GFN1-xTB (tight binding) gives type-VIII clathrate silicon (uniaxial strain ε = +2.4% along [001]) an average volume per atom of 24.4 Å^3/atom. As measured, unstrained Si (Fd-3m) has a volume of 20.02 Å³/atom (300 K, diffraction). PET-OMat-S (machine-learned potential) predicts that Cu2InGaO4 in #164 (+1.6% (10-10) biaxial strain) has an average volume per atom of 13.0 Å^3/atom. PBEsol gives RbMg2AsSe in #119 (-1% (001) biaxial strain) an average volume per atom of 31.3 Å^3/atom. r²SCAN gives bcc iron an average volume per atom of 11.9 Å^3/atom. Experiment gives it a volume of 11.70 Å³/atom (8 K, diffraction). RPBE gives L10 MnPd in #123 (remark: not the ground state) an average volume per atom of 15.7 Å^3/atom. Experiment gives MnPd (P4/mmm) a volume of 14.84 Å³/atom (diffraction). LDA predicts that ZrTaC2 in P2/m has an average volume per atom of 11.5 Å^3/atom. PBE predicts that In3V3N8 in P-6 (-2.4% biaxial strain in the (0001) plane) has an average volume per atom of 14.8 Å^3/atom. PET-OMAD-S (machine-learned potential) predicts that Pb5SSeTe3 in #107 has an average volume per atom of 31.0 Å^3/atom. PBE+D3(BJ) gives Al3B5N4P4 in #8 (uniaxial strain ε = -1.5% along [100]) an average volume per atom of 11.6 Å^3/atom. PBE+D3(BJ) gives cesium arsenide in #225 (2 GPa) an average volume per atom of 37.6 Å^3/atom. Experiment gives Cs3As (P63cm) at ambient pressure a volume of 46.77 Å³/atom (293 K, diffraction). SevenNet-l3i5 (machine-learned potential) gives PbTaNb2O6 in #38 an average volume per atom of 13.5 Å^3/atom. rigid-ion Morse (force field) gives Mg2GeSiO6 in #146 an average volume per atom of 9.6 Å^3/atom. r2SCAN+rVV10 predicts that TaWS2Se2 in #156 (-0.75% (0001) biaxial strain) has an average volume per atom of 19.9 Å^3/atom. MACE-MPA-0 (machine-learned potential) gives Zr3TiO8 in C222 (-2.25% biaxial strain in the (100) plane) an average volume per atom of 13.9 Å^3/atom. SevenNet-l3i5 (machine-learned potential) predicts that BaSc2NbO6 in #155 has an average volume per atom of 13.8 Å^3/atom. r2SCAN+D3(BJ) gives BeGa in #187 (8 GPa) an average volume per atom of 11.8 Å^3/atom. LDA gives CrMoN2 in #164 (P-3m1 ordering, 25% unlike pairs) (remark: doubtful: the cells may differ in a second way, such as a distortion that only some of them made, so their differences needn't come from the stated change) an average volume per atom of 8.7 Å^3/atom. PET-OMAD-S (machine-learned potential) predicts that NbTi3C2Si2 in Pmm2 (+0.5% biaxial strain in the (010) plane) has an average volume per atom of 13.6 Å^3/atom. r²SCAN gives In3NAs2 in I-4m2 an average volume per atom of 23.5 Å^3/atom. PBE predicts that WNi in #123 (-2.4% (001) biaxial strain) has an average volume per atom of 13.2 Å^3/atom. LDA predicts that α-aluminum has an average volume per atom of 15.8 Å^3/atom. When it is measured, the volume is 16.41 Å³/atom (diffraction). r2SCAN+rVV10 gives Zn6WO8 in #225 (2 GPa) an average volume per atom of 10.6 Å^3/atom. PET-MAD-S 1.6 (machine-learned potential) predicts that C40 tantalum disilicide in #181 has an average volume per atom of 14.2 Å^3/atom. As measured, it has a volume of 14.47 Å³/atom (diffraction). r2SCAN+rVV10 gives TaRu in P4/mmm an average volume per atom of 15.7 Å^3/atom. Measurements on it find a volume of 15.96 Å³/atom (diffraction).